Simulation summary

HSE06@PBE gives a 2D slab of MgPbO2 (P4mm) (1 layer thick) (remark: doubtful) an EA of 1.88 eV.
PBEsol predicts that a 2D slab of MoSTe (remark: doubtful) has an EA of 4.75 eV.
PBEsol gives ordered Hf0.5Zr0.5 (P-6m2) an a-axis length of 3.174 Å and a unit-cell edge length c of 5.055 Å.
HSE06@PBE gives the (1 0 0) surface plane of rutile SnO2 (slab thickness = 11.9 Å) a calculated bandgap of 3.00 eV. In experiments on SnO2 (P42/mnm), the band gap is 3.7 eV (n-type).
HSE06@PBE gives a 2D slab of CdI2-type MgI2 (1 layer thick) an EA of 2.38 eV.
PBE0 gives Sn3Ge4Si5 (P3m1) a calculated energy separation between the highest filled and lowest empty states of 0.095 eV.
PBEsol gives the (001) surface of rock-salt TiN (Fm-3m) (10.5 Å film) a surface energy γ of 1.51 J/m².
LDA predicts that a neutral H interstitial in GaAl2N3 (Cm) (24-atom cell) (remark: doubtful: the moment doesn't fit the electron count, so bands are partly filled on this k-mesh) has a total spin moment per cell of 0.875 μ_B and a largest local spin magnetic moment μ_spin of 0.231 μ_B.
HSE06 gives GeSiO4 (P21212) a calculated bandgap of 4.78 eV.
SevenNet-0 (machine-learned potential) predicts that the (010) surface of Sc2TiSiO7 (Cm) (8.7 Å film) has a surface energy γ of 1.17 J/m².
PBEsol predicts that an Au-for-Mg substitution (12-fold site) in Mg2In (P-62m) (doped with 5.56% gold) has an average DOS within approximately ±0.4 eV of the Fermi level of 0.376 states/eV per atom.
WC gives the neutral Ta vacancy in TaWMoN3 (Pmn21) (pure-element reservoirs, 24-atom supercell) (remark: doubtful: it includes the strain energy of another functional's geometry) a formation energy of 0.99 eV.
PBEsol predicts that the neutral As vacancy (next to 4 Al) in Ga2Al2As3Sb (R3m) (pure-element reservoirs, 32-atom supercell) has a formation energy of 3.52 eV.
PBE gives beta-Ga2O3 (C2/m) a volume of 11.0 Å^3/atom. As measured, Ga2O3 (C2/m) has a volume of 10.44 Å³/atom (273 K, diffraction).
PBEsol gives the (11-20) surface plane of In4GaP2As3 (R3m) (slab thickness = 4.2 Å) an average nearest-neighbor distance of 2.484 Å, a vertical distance between the film's topmost and bottommost nuclei of 2.856 Å and a smallest interatomic separation of 2.289 Å.
LDA predicts that a 2D slab of As2S3 (P-1) (1 layer thick) has an EA of 3.47 eV.
PBE predicts that a thin (0001)-oriented layer of Co (with a thickness of about 12 Å) has a work function Φ of 4.71 eV.
PBEsol predicts that a neutral interstitial H atom in Zr3TaC4 (R-3m) (pure-element reservoirs, 32-atom supercell) has a formation energy of 0.70 eV.
r²SCAN predicts that TiTaAl4 (Amm2) has a volume of 15.8 Å^3/atom.
PBE gives the (0 1 0) surface plane of Ta5NbC6 (C2/m) (slab thickness = 9.5 Å) an average DOS within approximately ±0.2 eV of the Fermi level of 0.394 states/eV per atom.
r²SCAN gives a (110) film of EuO (about 9 Å thick, with Ce for the outermost Eu) an average DOS within approximately ±0.2 eV of the Fermi level of 0.744 states/eV per atom, a spin polarisation near the Fermi level of 75.56 % and a largest local spin magnetic moment μ_spin of 6.668 μ_B.
WC predicts that the (110) surface of TaNbC2 (P4/mmm) (11.1 Å film) (remark: doubtful: it includes the strain energy of another functional's geometry) has a surface energy γ of 1.77 J/m².
PBE gives SnMgSe2 (R-3m) a calculated bandgap of 0.42 eV.
r²SCAN predicts that the neutral C vacancy (site 1 of 3) in ordered W0.2Mo0.8C (Amm2) (calculated in a cell of 30 atoms) has an average DOS within approximately ±0.4 eV of the Fermi level of 0.256 states/eV per atom.